Calculated properties

With MS2, we obtain for Ca₂N (space group R3̄m) a volume of 24 Å³ per atom. Experimentally, Ca2N (R-3m) has a volume of 24.02 Å³/atom (298 K, diffraction). Calculations on Heusler Ni₂MnSn (space group Fm3̄m) with HSEsol yield a volume of 13 Å³ per atom. When it is measured, the volume is 13.91 Å³/atom (diffraction).